CsCuO (cesium copper oxide) [Cmcm] was studied in GGA-PBEsol (remark: without LO-TO splitting), where its highest zone-center phonon equals 623 cm⁻¹.
Within r²SCAN, Heusler FeCo2Ga (+1.5% axial strain in the [111] direction) is found to have a calculated band gap of 0.00 eV. When unstrained FeCo2Ga (Fm-3m) is measured, the band gap is 0 eV (metallic, no gap).
SrAl2S4 [Cccm] was studied in r²SCAN+D3(BJ)-ATM, where its volume equals 23.3 Å³ per atom.
Within r²SCAN+SOC, Ga4PBi2Sb [R3m] is found to have a volume of 28.2 Å³ per atom.
Within GGA-PBEsol, ZnSe (zinc(II) selenide) is found to have a birefringence (extraordinary less ordinary index) of 0.000.
Rb2AsF5 [I4mm] was studied in GGA-PBEsol, where its shear modulus (Hill average) equals 7.70 GPa, its Young's modulus (Hill average) equals 20.23 GPa, its elastic constant C11 equals 30.17 GPa, its elastic constant C12 equals 11.20 GPa and its elastic constant C13 equals 12.51 GPa.
Within r²SCAN, Ga2AlAs3 (gallium aluminum arsenide) [P3m1] (at 2 GPa) is found to have a volume of 22.2 Å³ per atom.
AgAu2PS4 [I-42m] was studied in rMGGAC (remark: doubtful), where its hole mass (harmonic mean over directions) equals 1.359 m_e.
Within HSE06+D3, NBrCl [P-1] (+2.4% biaxial strain parallel to (100)) is found to have a volume of 30.7 Å³ per atom.
Within N12, BaSrAg2P2 (barium strontium silver phosphide) [P-3m1] (remark: doubtful: the gap is so narrow that the bands may be inverted) is found to have an electron effective mass of 0.45 electron masses.
the Ta-Nb-V compound Ta2NbV3 [R-3m] was studied in HSE, where its calculated band gap equals 0.00 eV.
Mg2Pb3S3Se2 [R-3m] (-2% biaxial strain in the (10-10) plane) was studied in DFT-LDA, where its volume equals 22.3 Å³ per atom.
Ca2CoO3 (calcium cobalt oxide) [Immm] was studied in r²SCAN, where its lowest optical phonon at the zone centre (negative if imaginary) equals 116.3 cm⁻¹.
the Co-Zn compound CoZn3 [I4/mmm] (lattice parameters set to CoPt3 values) was studied in DFT-LDA, where its density of states within about 0.2 eV of the Fermi level equals 0.738 states/eV per atom, its mean Fermi velocity equals 3.557 10⁵ m/s and its largest spin moment on one atom equals 0.000 μB.
Ge8SSe3Te4 [R-3m] was studied in r²SCAN, where its density equals 5.849 g/cm³, its mean distance to the nearest neighbour equals 2.845 Å, its lattice constant a equals 8.191 Å, its lattice constant c equals 19.94 Å and its mean distance from the Ge site to its 6 nearest neighbours equals 2.892 Å.
Zr3STe5 [P3m1] was studied in DFT-LDA, where its formation energy equals -1.02 eV per atom.